- monoclinic Ag₃CmF₇ (Cm, #8): r²SCAN V/N 15.8 Å^3/atom
- monoclinic Ag₂Ba₂Sr₃ (C2/m, #12): r²SCAN V/N 44.3 Å^3/atom
- hexagonal Pd₂PtSn₃Y₃ (P6̄2m, #189): r²SCAN V/N 21.7 Å^3/atom
- Cs2NaZrI6 (C2/m): r2SCAN+rVV10 V/N 42.5 Å^3/atom
- (ClF)(Cl2)2 (Cm): r2SCAN+rVV10 V/N 26.0 Å^3/atom
- monoclinic GaIr₂Mg₈ (C2/m, #12): r²SCAN V/N 18.2 Å^3/atom
- orthorhombic IrLa₄Ru (Cmmm, #65): r²SCAN V/N 32.9 Å^3/atom
- cubic Br₆Cs₂MnTl (Fm3̄m, #225): r2SCAN+U+rVV10 V/N 34.4 Å^3/atom
- tetragonal Ir₂Mg₂Si (P4/mbm, #127): r²SCAN V/N 16.2 Å^3/atom
- trigonal C₃N₃P₂Ti₈ (P3̄m1, #164): r²SCAN V/N 11.0 Å^3/atom
- hexagonal Ga₃Hf₄ (P6/mmm, #191): r²SCAN V/N 18.4 Å^3/atom
- trigonal CI₂Sc₂ (P3̄m1, #164): r2SCAN+rVV10 V/N 23.1 Å^3/atom
- monoclinic NaO₈OsP₂ (C2/m, #12): r²SCAN V/N 12.7 Å^3/atom
- tetragonal Ru₂YZr (P4/mmm, #123): r²SCAN V/N 18.4 Å^3/atom
- orthorhombic BaIn₄Sn₂ (Cmmm, #65): r²SCAN V/N 30.6 Å^3/atom
- tetragonal Ge₂Pt₇Zn (I4/mmm, #139): r²SCAN V/N 15.9 Å^3/atom
- Ti3Fe2Ga3 (P-62m): r²SCAN V/N 14.7 Å^3/atom
- tetragonal Ca₄Pd (I4₁/amd, #141): r²SCAN V/N 35.4 Å^3/atom
- Zr3In2Al (P4/mmm): r²SCAN V/N 21.0 Å^3/atom
- CsCl-type CdNd: r²SCAN V/N 28.3 Å^3/atom
- trigonal GaNi₃Zn₂ (P3̄m1, #164): r²SCAN V/N 11.7 Å^3/atom
- A-site-ordered perovskite BiCr₄Cu₃O₁₂: r2SCAN+U V/N 9.7 Å^3/atom
- Y4Pt3Ag (Pm): r²SCAN V/N 22.6 Å^3/atom
- orthorhombic Ga₃Ru₂Y₃ (Cmcm, #63): r²SCAN V/N 20.2 Å^3/atom
- triclinic C₂H₁₀N₁₂O (P1̄, #2): r2SCAN+rVV10 V/N 8.2 Å^3/atom
- YbMnSi (Pnma): r²SCAN V/N 19.1 Å^3/atom [lab value: volume 17.87 Å³/atom (diffraction)]
- monoclinic B₂O₃ (boron oxide) (C2/m, #12): r2SCAN+rVV10 V/N 9.3 Å^3/atom [lab value: B2O3 (P3121): volume 9.05 Å³/atom (diffraction)]
- rhombohedral AgBPt₃ (R3̄m, #166): r²SCAN V/N 14.5 Å^3/atom
- Li2AlH5 (Cmcm): r²SCAN V/N 9.4 Å^3/atom
- hexagonal PoTi (P6₃/mmc, #194): r²SCAN V/N 26.2 Å^3/atom [lab value: volume 22.66 Å³/atom (diffraction)]
- orthorhombic CoFe₁₀VY (Imm2, #44): r²SCAN V/N 13.2 Å^3/atom
- trigonal CoF₉Ni₂Tl₃ (P3̄m1, #164): r2SCAN+U V/N 13.8 Å^3/atom